formula & space group & observed & functional & remark & highest optical phonon frequency at Γ [cm-1] \\
\hline
4H-silicon carbide & P6_3mc, #186 & SiC (3C (zinc blende), F-43m): highest zone-centre phonon 797.5 cm⁻¹ (292 K, FTIR reflectance) & Tersoff (force field) & without LO-TO splitting & 974 \\
W4Mo3 & Fmmm, #69 & - & EAM (force field) & without LO-TO splitting & 262 \\